DFT results

formula, symmetry, method, mean atomic volume [Å³ per atom], experiment
magnesium dimolybdate, No. 13, r2SCAN+U, 15.2, MgMo2O7 (P21/c): volume = 15.68 Å³/atom (diffraction)
Li2ZrN2, P-3m1, r²SCAN, 10.1, -
YMgIr, No. 62, r²SCAN, 20.4, -
NaCl-type lithium hydride, -, r²SCAN, 8.0, volume = 8.16 Å³/atom (diffraction)
YMg2In3, No. 65, r²SCAN, 23.6, -
CsSn6Te8, No. 71, r2SCAN+rVV10, 33.8, -
ordered Mg0.5Hg0.5O, No. 166, HSEsol, 13.0, -
AgCuAl2S4, No. 82, HSE06, 20.0, -
Cr3TiN4, No. 221, r²SCAN, 9.1, -
CoBe3, No. 139, r²SCAN, 8.3, -
spinel manganese thiochromite, -, r²SCAN, 18.4, volume = 18.45 Å³/atom (diffraction)
KZn4P3, R-3m, r2SCAN+rVV10, 19.6, "volume = 20.19 Å³/atom (200 K, diffraction)"